Computed values

Task: estimate the MS-PBEl result for AlN4Y3 (R3m, #160).
Answer: ΔEf -1.25 eV atom⁻¹

Q: What does GGA-PBEsol give for TaVN2 (P321)?
A: The compression modulus is 316 GPa.

Q: What does r2SCAN+rVV10 give for MgCd3Pd6Si2 (R3m) (remark: doubtful: it includes the strain energy of another functional's geometry)?
A: The enthalpy of mixing ΔH_mix from the R-3m end members Mg2Pd3Si and Cd2Pd3Si is -3.408 meV atom⁻¹.

Task: estimate the GGA-PBEsol result for ordered Cs1.5Na0.5WO4 (P-3m1, #164).
Answer: harmonic average of the effective mass of holes over crystal directions 3.728 m0, G_VRH 11.71 GPa, Hill Young's modulus EH 30.49 GPa, single-crystal elastic constant C11 42.61 GPa, single-crystal elastic constant C12 21.03 GPa and single-crystal elastic constant C13 8.60 GPa

Q: What does HSE06 hybrid DFT give for ordered Zn2AsI0.5Br0.5 (I-4, #82) (+1.6% equibiaxial strain in (100), other strain components zero)?
A: The calculated band gap Eg is 2.09 eV.

Q: What does PET-OMat-S (machine-learned potential) give for AgCu3In2 (P3m1, #156)?
A: The ΔEf is 0.19 eV atom⁻¹.

Task: estimate the HSE06+BSE result for calcite-type magnesium carbonate (under uniaxial strain of -1.5% in the [1-100] direction).
Answer: binding energy Eb of the lowest-energy direct exciton 3.371 eV, lowest optically allowed excitonic transition energy 5.715 eV and n(589 nm) with excitonic effects 1.712
As measured, unstrained MgCO3 (magnesite, R-3c) has a refractive index of 1.65 (at 589 nm, mean of the principal indices).

Task: estimate the r2SCAN+SOC result for NScV2 (Cmmm, #65).
Answer: density of states within about 0.2 eV of the Fermi energy 0.837 states/eV per atom and average Fermi velocity 2.571 10⁵ m/s

Q: What does MS2 give for Y3AlO (Pm-3m)?
A: The density of states within about 0.2 eV of the Fermi energy is 0.591 states/eV per atom.

Q: What does r2SCAN-L give for PtLiZn (I4mm)?
A: The average volume per atom is 13.8 Å³/atom.

Q: What does WC give for aluminium nitride (Fm-3m, #225) ((001) in-plane biaxial strain of +1.2%)?
A: The ΔE vs. the undeformed cell is 3.325 meV atom⁻¹ and the mean in-plane stress (negative in compression) is 5.484 GPa.

Q: What does WC give for In4PAsSb2 (Amm2)?
A: The calculated band gap Eg is 0.00 eV.

Q: What does r2SCAN meta-GGA give for MnFeAl2 (P4/mmm) (+1% biaxial strain in the (100) plane)?
A: The net magnetic moment μ is 1.31 μB per atom.
Experiment gives unstrained MnFeAl2 (alloy, Pm-3m) a saturation moment per atom of 0.4725 μB (5 K, vibrating sample magnetometry).

Q: What does rVV10 give for H (Pa-3) (at 3 GPa) (remark: doubtful: two programs disagree under rVV10)?
A: The average volume per atom is 6.5 Å³/atom.

Q: What does r2SCAN meta-GGA give for Al6As4GaN3 (R3m, #160)?
A: The ΔEf is -0.48 eV atom⁻¹.

Q: What does rev-vdW-DF2 give for ordered Cs1.5Rb0.5AuP (Pm, #6)?
A: The average volume per atom is 34.4 Å³/atom.